Calculated properties

Task: estimate the DFT-PBE result for the (10-10) surface of LiC6 (space group P6/mmm) (11.2 Å film).
Answer: work function 5.50 eV

Task: estimate the PBEsol+U result for delafossite CoPdO2(11-20) (space group R-3m, #166) (4.3 Å film).
Answer: work function 4.87 eV
Experimentally, CoPdO2 (R-3m) has a work function of 7.8 eV (single crystal, (0001) face, scanning tunnelling microscopy).